Formula, Space group, System, Method, Remark, Result, experimental value
Mg5S4Se, R3m, -, DFT-PBEsol, without LO-TO splitting, highest phonon wavenumber at q = 0 (without LO–TO splitting) 400 cm^-1, -
TaPt2, "I4/mmm, no. 139", -, rev-vdW-DF2, -, N(E) within ~0.2 eV of EF 0.407 states/eV per atom; average vF 5.187 10⁵ m/s; G_Hill 74.94 GPa; Hill Young's modulus EH 205.5 GPa; C11 310.5 GPa; C12 283.4 GPa, -
Tl2SnPbBr6, "R3, no. 146", -, DFT-r2SCAN, -, average volume per atom 38.1 Å3/atom, -
BN, "F-43m, no. 216", -, AFQMC, -, cohesive energy of the solid 6.786 eV atom⁻¹, cohesive energy = 6.8 eV per atom (zincblende)
NbWHfC3, "P3m1, no. 156", -, BEEF-vdW, -, average volume per atom 14.3 Å3/atom, -
ordered ZnS0.25Te0.75, "C2/m, no. 12", -, DFT-PBEsol, -, formation enthalpy -0.23 eV atom⁻¹, -
NaLiCd3O4, "Cm, no. 8", -, DFT-r2SCAN, -, average volume per atom 14.0 Å3/atom, -
Y2Ir2Cu, Immm, -4.5% uniaxial strain along [010], DFT-HSE06, -, calculated E_gap 0.00 eV, -
ordered Ba0.5Sr0.5, "Fd-3m, no. 227", -, DFT-HSE06, -, average volume per atom 61.7 Å3/atom, -
ordered Cs0.6Li0.4I, "Imm2, no. 44", -, DFT-r2SCAN, -, static dielectric constant ε0 7.1, -
CaMgSeS, Amm2, "-3.6% uniaxial strain along [010], other dimensions held", DFT-HSE06, -, calculated lowest direct bandgap 3.664 eV; strain energy Es 8.379 meV per atom; uniaxial tensile stress (negative in compression) -3.237 GPa, -
MnRh2Ga, "Fm-3m, no. 225", under uniaxial strain of -1.5% in the [001] direction, DFT-r2SCAN, without LO-TO splitting, highest phonon wavenumber at q = 0 (without LO–TO splitting) 248 cm^-1, -
GdCuMnGe2, "I-4m2, no. 119", -1.2% (100) biaxial strain, MVS, -, magnetization M 2.17 μB/atom, -
Sr2LuPO6, "Fm-3m, no. 225", -, AM05, -, calculated lowest direct bandgap 4.882 eV, -
Cr2FeAl, "Pmmm, no. 47", -1.2% (001) biaxial strain, PET-OMat-S (machine-learned potential), -, strain energy Es 2.591 meV per atom; average in-plane stress (σxx + σyy)/2 (tensile > 0) -3.258 GPa, -
beta-cristobalite AlPO4, "F-43m, no. 216", -, DFT-HSE06, -, average volume per atom 17.5 Å3/atom, AlPO4 (P3121): volume = 12.89 Å³/atom (diffraction)